Compound, Space group, Theory, Volume [Å³/atom], observed
Sr18Ni13O42, P1, r²SCAN+U, 12.7, -
Na3RuH7, P4_2/mnm, HSE06, 10.8, volume = 11.13 Å³/atom (diffraction)
Hf2CBi, P63/mmc, r2SCAN, 18.1, -
Hg3GeI2, Cmce, r²SCAN+rVV10, 36.0, -
CaPb3Te4, R-3m, r²SCAN+rVV10, 33.8, -
TiV6Mo5, Cmmm, r2SCAN, 14.4, -
Sc3S2, R-3m, r2SCAN, 19.6, -
CuSn2Sb3, P3m1, r²SCAN+rVV10, 27.5, -
Sc3SiSe2, C2/c, r²SCAN+rVV10, 20.3, -
La4Al2O9, P2_1/c, HSE06, 15.7, -
Sb3Te2Se, P-3m1, vdW-DF-cx, 30.1, -
NiMnO2F2, P2/c, r²SCAN+U, 10.1, -
Li4CaGa, Imma, r2SCAN, 20.6, -
Li4V3OF11, P1, r²SCAN+U, 10.4, -
Hf2Ni2Rh4B, I4/mmm, r2SCAN, 13.4, -
Mn7(PO4)6, P-1, r2SCAN, 11.5, -
Ti6C3O2, C2/m, r2SCAN, 10.8, -
Zr6AlC4, Cmcm, r2SCAN, 15.4, -
Sr2Mn2O5, Pbam, r²SCAN+U, 12.6, volume = 12.58 Å³/atom (diffraction)
Al2(C8H22N2)(PO4)2F2, P-1, r²SCAN+D4, 9.2, "volume = 9.65 Å³/atom (293 K, diffraction)"
Rb2TeO3, P-3, r2SCAN, 22.9, Rb2TeO3 (C2/m): volume = 22.73 Å³/atom (diffraction)
Fe5GeB2, I4/mcm, r²SCAN+rVV10, 10.2, -
Sr2Bi2O2S3, C2/m, r²SCAN+rVV10, 22.4, -
Sc3ReO, C2/m, r2SCAN, 16.2, -
Heusler Co2HfSn, Fm-3m, r2SCAN, 15.1, volume = 15.03 Å³/atom (diffraction)
Sr3La4O9, Cc, HSE06, 16.3, -
Cu2GeSe4, I-42m, r²SCAN+rVV10, 21.9, -
Y3Al2Sn2, Immm, r²SCAN+rVV10, 25.1, -
SrRh2, Fd-3m, r²SCAN+rVV10, 18.7, -
fluorite-type RaF2, -, r2SCAN, 21.8, volume = 21.52 Å³/atom (diffraction)
TiMoN2, P6_3/mmc, r2SCAN, 9.8, -
Na2MgCrF7 weberite, -, r2SCAN, 12.2, -